DFT results

DFT-PBEsol predicts that wurtzite ZnS (P63mc) has a mean atomic volume of 19.3 A^3/atom. When it is measured, the volume is 19.81 Å³/atom (diffraction).
DFT (LDA) gives orthorhombic FeN$_{4}$Ru (P2$_{1}$2$_{1}$2, #18) (2 + 2 superlattice) a mean atomic volume of 7.9 A^3/atom.
DFT (LDA) predicts that trigonal NbS$_{4}$Ta (P$\bar{3}$m1, #164) (1 + 1 superlattice) has a mean atomic volume of 17.8 A^3/atom.
MACE-MPA-0 (machine-learned potential) predicts that CsCl-type LiMg has a mean atomic volume of 20.3 A^3/atom.
DFT-PBEsol predicts that hexagonal AsCs$_{2}$PZn$_{2}$ (P$\bar{6}$m2, #187) (1 + 1 superlattice) has a mean atomic volume of 28.7 A^3/atom.
PET-OMat-S (machine-learned potential) gives Ta2Pd (P4/nmm) a mean atomic volume of 17.2 A^3/atom.
SG4 predicts that monoclinic AgAuCa$_{4}$N$_{2}$ (C2/m, #12) (2 + 2 superlattice) has a mean atomic volume of 19.5 A^3/atom.
MS-B86bl predicts that HfBiSb (Pma2) (2 + 2 superlattice) has a mean atomic volume of 25.3 A^3/atom.
DFT-r2SCAN gives hexagonal niobium diboride a mean atomic volume of 9.2 A^3/atom.
DFT-PBEsol gives L12 TaRh3 (Pm-3m) a mean atomic volume of 14.2 A^3/atom. When TaRh3 (Pm-3m) is measured, the volume is 14.38 Å³/atom (diffraction).
HSE12s predicts that orthorhombic AgAu$_{8}$CuIn$_{2}$ (Pmmm, #47) (1 + 1 superlattice) has a mean atomic volume of 17.8 A^3/atom.
DFT-PBEsol predicts that tetragonal AuGeHfSi (P4/nmm, #129) has a mean atomic volume of 16.9 A^3/atom.
DFT-PBEsol predicts that tetragonal aluminum antimonide (AlSb) (P4$_{2}$/mnm, #136) has a mean atomic volume of 30.6 A^3/atom. As measured, AlSb (F-43m) has a volume of 28.86 Å³/atom (diffraction).
DFT-PBEsol predicts that AlB2-type calcium disilicide has a mean atomic volume of 19.9 A^3/atom. Experimentally, CaSi2 (P-3m1) has a volume of 22.25 Å³/atom (diffraction).
SG4 predicts that orthorhombic Ge$_{4}$NiPt (P2$_{1}$2$_{1}$2, #18) (2 + 2 superlattice) has a mean atomic volume of 16.2 A^3/atom.
EAM (force field) predicts that NiTi (P21/m) (remark: doubtful: it relaxed to a cell whose proportions differ from the given one's by over 8%) has a mean atomic volume of 14.2 A^3/atom. When NiTi (P21/m) is measured, the volume is 13.70 Å³/atom (diffraction).